La₂AsSe in No. 166 was studied in PET-OMAD-S (machine-learned potential), where its elastic constant C44 equals 45.40 GPa, its Poisson's ratio (Hill average) equals 0.384, its longitudinal speed of sound in a polycrystal equals 3.941 km/s, its transverse speed of sound in a polycrystal equals 1.708 km/s and its elastic Debye temperature equals 188.6 K.

Within r²SCAN, the Zr-Ti-Ga compound Zr₄TiGa in No. 123 is found to have a volume of 20.9 Å³ per atom.

the Nb-Al-Co compound NbAlCo₄ in No. 216 was studied in PET-OMat-S (machine-learned potential), where its volume equals 12.2 Å³ per atom.

Within r²SCAN+SOC, the Ta-Pb compound Ta₅Pb in No. 65 is found to have a volume of 18.7 Å³ per atom.

Sr₃SSe₂ in No. 164 was studied in GGA-PBEsol, where its hole mass (harmonic mean over directions) equals 0.464 m_e, its shear modulus (Hill average) equals 30.87 GPa, its Young's modulus (Hill average) equals 76.22 GPa, its elastic constant C11 equals 86.56 GPa and its elastic constant C12 equals 24.49 GPa.

Within HSE, ordered Mg₀.₄Cd₀.₆S₀.₆Se₀.₄ in No. 160 (-1.5% (0001) biaxial strain) (remark: without LO-TO splitting) is found to have a highest zone-center phonon of 369 cm⁻¹.

Within PBEsol+D3(BJ), ordered Ba₀.₅Sr₁.₅Zn in No. 99 (uniaxial strain ∥ [001]: +2%, transverse dimensions constant) is found to have a density of states within about 0.2 eV of the Fermi level of 0.789 states/eV per atom, an energy relative to the unstrained cell of 1.603 meV/atom and a uniaxial stress, positive in tension of 0.757 GPa.

Within optPBE-vdW, scandium gallium phosphide (Sc₂GaP) in No. 63 (+1% (001) biaxial strain) is found to have a volume of 19.9 Å³ per atom.

niobium vanadium oxide (Nb₃VO₁₀) in No. 6 was studied in rVV10, where its volume equals 13.9 Å³ per atom.

YPdHgGe2 in I-4m2 was studied in MACE-MPA-0 (machine-learned potential) (remark: without LO-TO splitting), where its highest zone-center phonon equals 242 cm⁻¹.

the Co-Cu-Al compound Co₂CuAl in No. 225 was studied in HSEsol, where its density of states within about 0.2 eV of the Fermi level equals 0.334 states/eV per atom, its spin polarisation near the Fermi level equals -29.52 % and its largest spin moment on one atom equals 1.830 μB.

Within HSE, Cs₃Bi₃SeS₅ in No. 8 is found to have a calculated band gap of 1.78 eV.

ordered Si₀.₂₅Ge₀.₇₅S in No. 8 was studied in r²SCAN+D3(BJ), where its volume equals 23.5 Å³ per atom.

tungsten telluride (WTe₂) in No. 160 (+3% biaxial strain in (0001), no Poisson relaxation) was studied in LDA (VWN), where its calculated band gap equals 0.50 eV. Measurements on WTe2 (1T' monolayer, Pmn21) find a band gap of 0.06 eV (monolayer, film, doped, ARPES).

α-AgGaO2 in R-3m was studied in PET-OMAD-S (machine-learned potential) (remark: without LO-TO splitting), where its highest zone-center phonon equals 640 cm⁻¹. Experimentally, it has a highest zone-centre phonon of 674 cm⁻¹ (3-layer polytype, powder, Raman).

Re₃SnS₆Se₂ in No. 156 was studied in r²SCAN+D3(BJ), where its density of states within about 0.4 eV of the Fermi level equals 0.516 states/eV per atom.

Hf2SnS6 in C2/m was studied in LDA, where its volume equals 20.9 Å³ per atom.

Within GGA-PBEsol, molybdenum gold carbide (Mo₂AuC) in No. 194 (cell parameters taken from Nb₂AuC) is found to have a density of states within about 0.2 eV of the Fermi level of 0.692 states/eV per atom.

B7N5P2 in I-4m2 was studied in r²SCAN, where its formation energy equals -0.67 eV per atom.

the Ca-La-Pt-Zn compound CaLaPt₂Zn₂ in No. 164 was studied in MACE-MPA-0 (machine-learned potential), where its shear modulus (Hill average) equals 20.25 GPa, its Young's modulus (Hill average) equals 54.68 GPa, its elastic constant C11 equals 113.0 GPa, its elastic constant C12 equals 84.05 GPa, its elastic constant C13 equals 37.99 GPa and its elastic constant C33 equals 60.31 GPa.

lithium silver titanium selenide (Li₂Ag₂TiSe₄) in No. 21 was studied in r²SCAN, where its volume equals 26.8 Å³ per atom.

Within HSE, Lu₂B₃C in No. 44 is found to have a volume of 10.5 Å³ per atom.

the Sc-Co-Ru-Ni compound Sc₆Co₃RuNi₂ in No. 107 was studied in r²SCAN, where its calculated band gap equals 0.00 eV.

Within mBEEF, Cr3Si-type Nb₃Rh is found to have a volume of 16.7 Å³ per atom. Experiment gives it a volume of 16.73 Å³/atom (diffraction).